| formula | space group | case | functional | remark | result | lab value |
|---|---|---|---|---|---|---|
| Pt2AsP3 | R-3 | (02-21) surface | r2SCAN+rVV10 | may be polar | specific surface energy 2.06 J/m² | - |
| Au1 Ba2 O3 | Immm, #71 | - | r2SCAN+rVV10 | - | average volume per atom 18.2 Å3/atom | - |
| Ba4 O6 Pb1 | R-3c, #167 | - | DFT (r2SCAN) | - | shear modulus of elasticity 36 GPa; elastic modulus 94 GPa | - |
| ThZnAsN | P4/nmm | - | r2SCAN+rVV10 | - | ρ 8.61 g cm⁻³; ΔE vs. competing phases -167 meV per atom; atomisation energy per atom 5.32 eV per atom | - |
| Al2 Mg1 Ru1 | P4/mmm, #123 | - | DFT (r2SCAN) | - | E_f -0.42 eV per atom | - |
| (10-17)-oriented As1 Ge1 Sc2 surface | R-3m, #166 | - | DFT (r2SCAN) | - | work function φ 3.90 eV | - |
| Cd1 Ge1 In3 N5 | C222_1, #20 | - | hybrid DFT (HSE06) | - | calculated smallest direct gap 0.95 eV; calculated E_gap with SO coupling 0.95 eV | - |
| As3 Ca1 K2 Ta1 | Pnma, #62 | - | r2SCAN, with faces that a learned potential relaxed and DFT didn't | - | nanoparticle formation energy ΔEf at a size of 5 nm, using slab models relaxed only with a machine-learned interatomic potential -0.625 eV per atom | - |
| In3 Te5 Zn1 | P3m1, #156 | - | rev-vdW-DF2 | - | E_f -0.25 eV per atom | - |
| Ni2 Pt1 | P2_1/m, #11 | - | DFT (r2SCAN) | - | bulk modulus B 214 GPa | - |
| (11-1)-oriented B1 F7 Pb2 surface | P-1, #2 | - | r2SCAN+rVV10 | perhaps lowered by a distortion | specific surface energy 0.36 J/m² | - |
| (100)-oriented Ga1 Ni1 Y1 surface | Pnma, #62 | spin polarization neglected | DFT (r2SCAN) | - | specific surface energy 1.52 J/m² | - |
| O6 Re1 V1 | R3, #146 | - | r2SCAN+U | - | calculated smallest direct gap 2.50 eV | - |
| NaCa3ZnAsSe3 | P4/nmm | - | r2SCAN+rVV10 | - | average volume per atom 23.8 Å3/atom | - |
| Al7 Ge13 Si4 Te8 | P3m1, #156 | - | optB86b-vdW | - | ρ 4.42 g cm⁻³; ΔE vs. competing phases 50 meV per atom; DOS(EF) 0.11 per eV per atom | - |
| silver antimonate | Fd-3m, #227 | - | DFT (r2SCAN) | - | E_f -1.14 eV per atom | - |
| La2Rh4Pb3 | Cmce | - | r2SCAN+rVV10 | - | E_f -0.58 eV per atom | - |
| V15AlB16 | Pmm2 | - | DFT (r2SCAN) | - | calculated Eg 0.00 eV | - |
| Ba15 O40 Tc1 Tl1 W7 | Cm, #8 | - | hybrid DFT (HSE06) | - | calculated E_gap with SO coupling 2.17 eV; ρ 7.22 g cm⁻³; ΔE vs. competing phases 18 meV per atom | - |
| (103)-oriented Cl4 Ge1 Rb2 surface | Pnma, #62 | - | r2SCAN+rVV10 | - | specific surface energy 0.22 J/m² | - |
| As8 Ge6 Mg1 Zn2 | P4_332, #212 | neutral vacant Zn site (VZn) | DFT (r2SCAN) | - | change in total cell magnetization due to one vacancy 2 μB | - |
| Al2 As2 Ga1 P1 | Cmc2_1, #36 | - | hybrid DFT (HSE06) | - | net spin moment 0.00 μ_B/atom | - |
| Hf4 Na1 P7 U2 | P-6m2, #187 | - | DFT (PBEsol) | - | f-electron excitation energy to the unoccupied bands in the Hubbard-I approximation 3.4 eV | - |
| Au1 Pd2 Zr6 | I4/mmm, #139 | - | DFT (r2SCAN) | - | E_f -0.48 eV per atom | - |
| Li3 Lu3 Pd4 Te14 | P3m1, #156 | - | r2SCAN+rVV10 | - | average volume per atom 25.9 Å3/atom | - |
| sodium tungstate | Fddd, #70 | - | DFT (r2SCAN) | - | net spin moment 0.00 μ_B/atom | - |
| Na1 Sb1 Sr2 Te1 | P4/nmm, #129 | neutral vacant Te site (VTe), in the tellurium-rich limit | r2SCAN+rVV10 | - | E_f 4.60 eV | - |
| beta-indium monoselenide | - | - | hybrid DFT (HSE06) | - | calculated smallest direct gap 0.87 eV; calculated E_gap with SO coupling 0.84 eV | band gap 1.34 eV (single crystal, 17 K, optical absorption edge), band gap 1.34 eV (as the energy of the lowest free exciton, at 17 K, by optical absorption, on a single crystal) |
| (31-1)-oriented Cr4 N5 Zr1 surface | C2/m, #12 | - | DFT (r2SCAN) | - | specific surface energy 1.97 J/m² | - |
| Cu1 In1 S4 Sc2 | P2/m, #10 | - | r2SCAN+rVV10 | - | net spin moment 0.00 μ_B/atom | - |
| O6 Os1 Ti2 | P-42_1m, #113 | - | DFT (r2SCAN) | - | calculated Eg 0.26 eV | - |
| Cd4 S3 Se1 | Pmn2_1, #31 | - | DFT (r2SCAN) | - | average volume per atom 26.2 Å3/atom | - |